Computed values

* TlSe-type InGaSe2 (space group I4/mcm), -0.75% biaxial strain in the (110) plane: PET-OMat-S (machine-learned potential) atomic volume 26.6 Å³/atom
* C₅Si₄Ta (space group R3m, no. 160): GFN1-xTB (tight binding) atomic volume 11.8 Å³/atom
* Ag₅Cl₂PS₄ (space group Amm2, no. 38), +0.8% (010) biaxial strain: GGA-PBE lattice constant a 7.507 Å, b lattice parameter 11.16 Å, lattice parameter c 6.403 Å, crystallographic density D_x 4.765 g cm⁻³, mean nearest-neighbour (NN) spacing 2.353 Å, shortest Cl nearest-neighbour distance 2.616 Å [experimental value: Ag5Cl2PS4 (Amm2): a = 7.44, b = 11.17, c = 6.3 Å (single crystal, 296 K, single-crystal X-ray diffraction, on the paper's own axes)]
* CdMg₂O₈Zn₅ (space group R3m, no. 160), +0.75% (0001) biaxial strain: GGA-PBE computed band gap 0.38 eV
* STe₃VW (space group P3m1, no. 156): GGA-PBE computed band gap 0.00 eV
* GaAl2AsSb2 (space group P3m1): B3PW91 computed direct band gap 1.066 eV
* In₂Te₃ (indium(III) telluride), isolated sheet: GGA-PBE mean density of states in a window of roughly ±0.2 eV centred on E_F 0.385 states/eV per atom, average in-plane Young's modulus Y_2D 48.34 N/m
* Li₂NbO₆Ta (space group R3, no. 146), +2.4% [0001] uniaxial strain: DFT-LDA directionally averaged hole effective mass (harmonic mean) 2.241 m0, strain energy E_s 4.022 meV/atom, uniaxial stress (+ tensile, − compressive) 5.286 GPa
* perovskite rubidium manganese fluoride: GGA-PBE (remark: doubtful) directionally averaged hole effective mass (harmonic mean) 2.764 m0
* ZrSn2N4 (space group R3m): GGA-PBEsol atomic volume 13.3 Å³/atom
* SnS (tin monosulfide), isolated sheet: rev-vdW-DF2 EA 3.14 eV
* S₂Se₄Sn₂Ti (space group P3m1, no. 156), +1% [112̄0] uniaxial strain: r²SCAN+rVV10 (remark: doubtful: the gap is so narrow that the bands may be crossed or inverted) computed band gap 0.13 eV